When AgIrW2 (Pmmm) is calculated with rSCAN, the calculated band-gap energy is 0.0 eV.
When Ga3Rh2Ba (P6/mmm) is calculated with r2SCAN, the mean atomic volume is 19 A^3/atom.
When TaSnTiSe6 (P3m1) ((10-10) biaxial strain, ε = -2%) is calculated with rVV10, the density of states within about 0.2 eV of the Fermi energy is 0.376 states/eV per atom, the ΔE vs. the undeformed cell is 5.216 meV per atom and the average of the two in-plane principal stresses (tension taken as positive) is -1.837 GPa.
We ran v2-sregTM on TaHf2Se4Te2 (P3m1) (uniaxial ε_[1-100] = +1%, ε_⊥ = 0) and found that its density of states within about 0.2 eV of the Fermi energy is 0.376 states/eV per atom.
We ran r2SCAN+D3(BJ) on Bi2OS2 (Ibam) and found that its calculated band-gap energy is 1.6 eV. In experiments on Bi2OS2 (P4/nmm), the optical gap is 0.99 eV (from a Tauc plot that assumes a direct transition, at an unstated temperature, by diffuse reflectance, on a powder).
We ran r2SCAN on Sn4PdCo (P4/mmm) and found that its density of states within about 0.2 eV of the Fermi energy is 0.396 states/eV per atom.
We ran r2SCAN on PtPd5Fe2 (I4/mmm) and found that its mean atomic volume is 14 A^3/atom.
We ran vdW-DF3-opt2 on In2NP (P3m1) and found that its softest optical mode frequency at q = 0 (negative if unstable) is 37.97 cm⁻¹.
We ran PBEsol+DMFT on RuTi2Ta2 (I4/mmm) and found that its largest long-lived d-shell local moment in the paramagnetic state is 0.241 μ_B, its maximum equal-time d-shell moment is 1.656 μ_B and its effective mass enhancement is 1.166.
We ran r2SCAN on MoFeCoPb (F-43m) (on the lattice of CrFeCoPb) (remark: without LO-TO splitting) and found that its highest-frequency Γ mode without LO–TO splitting is 211 cm⁻¹.
When InAg2 (Fd-3m) is calculated with LDA, the calculated band-gap energy is 0.0 eV.
When PbIn2CdO6 (R3) is calculated with LAK, the calculated minimum vertical band gap is 0.947 eV.